How well do first-principles methods describe Rb3Mo2Br9 (P63/mmc)?

Volume
- calculated, r2SCAN+rVV10: 30.98 Å³/atom
- calculated, r2SCAN+U+rVV10: 31.94 Å³/atom
- lab: 31.38 Å³/atom (diffraction)